| compound | space group | system | method | remark | total (electronic + ionic) dielectric constant | experiment |
|---|---|---|---|---|---|---|
| BaSr2Sb2 | P-3m1 | - | DFT-PBEsol | doubtful | 18 | - |
| alpha-Zn2V2O7 | - | (001) plane strained biaxially by +1% | DFT (r2SCAN) | - | 10 | unstrained Zn2V2O7 (C2/c): static permittivity 9.67 (polycrystal, microwave dielectric measurement) |
| ordered HfSn0.5Ge0.5O4 | No. 119 | - | r2SCAN+D3(BJ)-ATM | - | 22 | - |
| Cs3Cu3As2 | No. 166 | - | DFT-PBEsol | doubtful | 14 | - |